DFT results

Q: What does PBE+D3 give for CuSbF2Cl2 (space group P4mm)?
A: The electronic DOS in a window of about ±0.2 eV centered on the Fermi energy is 0.119 states/eV per atom.

Q: What does DFT-PBEsol give for tetragonal Ruddlesden–Popper La4Ni3O10 (-1.6% biaxial strain in the (001) plane)?
A: The mean atomic volume is 11 Å³ per atom.
When unstrained La4Ni3O10 (Cmce) is measured, the volume is 12.16 Å³/atom (diffraction).

Task: estimate the rigid-ion Morse (force field) result for SnGeSi2O8 (space group C2) (remark: without LO-TO splitting).
Answer: ω_max(Γ) 1069 cm^-1

Q: What does PET-OMAD-S (machine-learned potential) give for Li2SbNbO6 (space group R-3, rhombohedral) (remark: without LO-TO splitting)?
A: The ω_max(Γ) is 817 cm^-1.